Task: estimate the r2SCAN+rVV10 result for Pt2NaS3 in R-3m.
Answer: static dielectric constant κ 12

Q: What does r2SCAN give for NiCo2LaB2 in Cmmm?
A: The electrical resistivity at 300 K is 17 μΩ·cm.

Task: estimate the r2SCAN result for ZrTiTlC in P-3m1.
Answer: net spin moment 0.0 μ_B/atom

Task: estimate the r2SCAN result for HgSb2S4 in C2/m.
Answer: high-frequency dielectric constant ε∞ 9.22

Q: What does HSE06 give for beta-HfNCl?
A: The theoretical VBM–CBM gap is 3.2 eV.
Experimentally, HfNCl (R-3m) has a band gap of 3.5 eV (β, indirect, approximate).

Task: estimate the an independent-particle absorption spectrum (r2SCAN+rVV10, shifted to HSE06's gap) result for NbRbS2 in R3m (gap: HSE06, wavelength: 589, thickness: 500).
Answer: theoretical offset of the absorption edge above Eg 0.40 eV, spread in the absorption edge across light polarizations 0.26 eV, α at λ = 589 nm 30.47 per μm, photovoltaic efficiency limit for an absorber thickness of 500 nm 21.1 %, index of refraction n for 589 nm light 3.47 and Δn at 589 nm 1.308

Task: estimate the HSE06 result for Sn2Cs2O3 in R-3m.
Answer: theoretical smallest direct gap 1.58 eV

Task: estimate the perturbation theory for the dielectric response (r2SCAN) result for CaAl2Te4 in P4/nbm.
Answer: electronic dielectric constant used for the polaron calculation 7.14

Task: estimate the PBE result for RuSrSi3 in I4mm.
Answer: cell volume per atom 18 Å^3/atom

Task: estimate the r2SCAN result for InRbClF in Cc.
Answer: cell volume per atom 30 Å^3/atom

Task: estimate the PBEsol result for β1-NiZn in P4/mmm.
Answer: minimum eigenvalue of the electron-phonon resistivity tensor ρe-ph at 300 K 2.43 μΩ·cm, resistivity anisotropy ρ_max/ρ_min 2.00, phonon-limited electrical resistivity at 77 K from the Ziman formula 0.56 μΩ·cm, relative temperature coefficient of the electron-phonon resistivity, d(ln ρ)/dT, at 300 K 0.362 % per K, Drude transport lifetime τtr at T = 300 K 32.7 fs and plasma frequency (PBEsol) 6.41 eV

Task: estimate the r2SCAN+rVV10 result for PdAs2 in P-1.
Answer: cell volume per atom 19 Å^3/atom
Experiment gives PdAs2 (Pa-3) a volume of 17.87 Å³/atom (diffraction).

Q: What does r2SCAN+rVV10 give for IrSrH7 in P2_1/m?
A: The net spin moment is 0.0 μ_B/atom.

Q: What does HSE06 give for CsYO2 in P63/mmc?
A: The theoretical smallest direct gap is 4.50 eV.

Q: What does DD-r2SCANH with spin-orbit coupling give for MoHg2O2F4 in P1?
A: The theoretical VBM–CBM gap is 4.1 eV.

Q: What does r2SCAN give for hexagonal Pd2Ge in P-62m?
A: The width of the photon-energy range with indefinite permittivity is 0.00 eV, the chroma is 5, the L* value is 81, the a* is -5, the b* value is 3 and the lowest principal plasma energy is 4.56 eV.

Task: estimate the r2SCAN result for η-Fe2C.
Answer: formation energy per atom 0.2 eV per atom
When Fe2C (phase not stated) is measured, the formation enthalpy is 20.6 kJ/mol (298 K).

Task: estimate the r2SCAN+rVV10 result for NbS2Br2 in P-1.
Answer: hole effective mass in the heaviest direction 10.21 mₑ, energy separation to the next band at the valence band maximum 1.12 eV, minimum energy separation to the next conduction band for states near the CBM 0.44 eV, minimum energy spacing between the highest and second-highest valence bands near the band edge 0.74 eV, lightest in-plane electron effective mass 0.72 mₑ and conduction-band effective mass ratio in the layer plane (heaviest to lightest direction) 2.5

Task: estimate the HSE06 result for YPaPoO6 in Cmcm.
Answer: theoretical VBM–CBM gap 3.2 eV

Task: estimate the r2SCAN+rVV10 result for Na6O4 in C2/m.
Answer: formation energy per atom -1.3 eV per atom

Q: What does r2SCAN give for Zn8I2O15 in P-31m?
A: The cell volume per atom is 11 Å^3/atom.

Task: estimate the HSE06 result for VBeCsO4 in F-43m.
Answer: theoretical VBM–CBM gap 5.0 eV

Task: estimate the the Wannier-Mott model (on r2SCAN's masses and permittivity) result for wurtz-kesterite SnZnLi2S4.
Answer: Wannier exciton Bohr radius aX 9.4 Å and exciton binding energy in the hydrogenic Wannier model 0.164 eV

Task: estimate the r2SCAN+rVV10 result for TaIn3F6 in P-31m.
Answer: volumetric mass density 5.51 g/cc, E_compound − E_competing phases 115 meV atom⁻¹, cohesive energy of the solid 4.56 eV per atom and density of states at the Fermi energy 0.16 per eV per atom